HISS predicts that Pb₂SeS (P4/mmm, tetragonal) (1 + 1 superlattice) has a volume per atom of 27.7 Å^3/atom.

Experimentally, ZnSe (F-43m) has a volume of 22.55 Å³/atom (diffraction). PBEsol predicts that rock-salt ZnSe has a volume per atom of 18.3 Å^3/atom.

r2SCAN gives WVLa₂N₄ (Pmmm, orthorhombic) (3 + 3 superlattice) an electronic density of states near the Fermi level (within about 0.4 eV) of 0.349 states/eV per atom.

rMS-RPBEl gives Zr2Mn2Zn6CuHg (R3m) (1 + 1 superlattice) an electronic density of states near the Fermi level (within about 0.4 eV) of 0.534 states/eV per atom, a spin polarization P close to the Fermi level of -73.90 % and a maximum atom-resolved spin moment of 3.141 μ_B.

HSE06 gives SnPt₂GeO₂ (Pc, monoclinic) (1 + 1 superlattice) a ρ of 11.30 g/cm^3, a mean nearest-neighbor separation of 2.029 Å, an a-axis lattice constant of 5.670 Å, a b lattice parameter of 5.651 Å, a lattice parameter c of 5.626 Å and an angle between the a and c axes of the conventional cell of 90.83 °.

r2SCAN gives CuRuAl2 (P4/mmm) (2 + 2 superlattice) a formation energy of -0.54 eV atom⁻¹.

HSE06 predicts that GaRbS₂ (Ama2, orthorhombic) has a formation energy of -1.12 eV atom⁻¹.

PBEsol gives WAs (Pnma, orthorhombic) a volume per atom of 16.0 Å^3/atom.

vdW-DF-cx predicts that AuPdV (Pmmn, orthorhombic) (2 + 2 superlattice) (remark: doubtful: it includes the strain energy of another functional's geometry) has a formation energy of -0.15 eV atom⁻¹.

BLYP gives γ-TiAl (P4/mmm) a volume per atom of 16.7 Å^3/atom.

RPA@r²SCAN gives CsBrCl₂ (R3̄m, rhombohedral) a formation energy of -1.28 eV atom⁻¹.

PET-OMAD-S (machine-learned potential) predicts that TiNbPd4Al2 (P-6m2) (1 + 1 superlattice) has a volume per atom of 15.7 Å^3/atom.

PET-OMat-S (machine-learned potential) gives AgNi₂RhMg₄ (R3̄m, rhombohedral) a volume per atom of 15.4 Å^3/atom.

PBEsol predicts that VZn₂Se₄ (I4̄, tetragonal) has a volume per atom of 23.2 Å^3/atom.

LDA gives CrCuTe₂ (R3̄m, rhombohedral) a net magnetization of 0.75 Bohr magnetons per atom.

OFR2 predicts that ScSbIn₂O₆ (R3, rhombohedral) (2 + 2 superlattice) has a formation energy of -2.00 eV atom⁻¹.

In the lab, GaP (F-43m) shows a bulk modulus of 89.8 GPa (adiabatic, ultrasonic). GFN1-xTB (tight binding) predicts that 2H-GaP has a K0 of 69 GPa.

PBEsol predicts that MgCa₃N (Pm3̄m, cubic) has a K0 of 45 GPa.

When V3Pt (Pm-3n) is measured, the volume is 13.95 Å³/atom (diffraction). GAM gives A15 V3Pt (Pm-3n) a volume per atom of 13.9 Å^3/atom.

mBEEF predicts that Co₄TiZr (F4̄3m, cubic) has an electronic density of states near the Fermi level (within about 0.4 eV) of 1.224 states/eV per atom.

r2SCAN predicts that Al₂Ir (Fm3̄m, cubic) has a volume per atom of 16.7 Å^3/atom.

PBEsol gives CuLiBaO₂ (P4̄m2, tetragonal) (2 + 2 superlattice) a mh* (harmonic average over directions) of 1.507 m_e.

r2SCAN gives LaTeO (Cmce, orthorhombic) a ρ of 6.587 g/cm^3, a mean nearest-neighbor separation of 2.554 Å, an a-axis lattice constant of 14.12 Å, a b lattice parameter of 6.357 Å, a lattice parameter c of 6.349 Å and a mean nearest-neighbour (NN) separation for tellurium of 2.793 Å.

evGW@r²SCAN predicts that ZnMg₃Se₂S₂ (Pm, monoclinic) (2 + 2 superlattice) has an onset energy of strong light absorption (abs. coeff. 10/μm) of 5.466 eV, a R(589 nm) of 11.89 %, an index of refraction n for 589 nm light of 2.052, an imaginary refractive index (589 nm) of 0.000, an index of refraction n for 193 nm light of 2.790 and an imaginary refractive index (193 nm) of 0.572.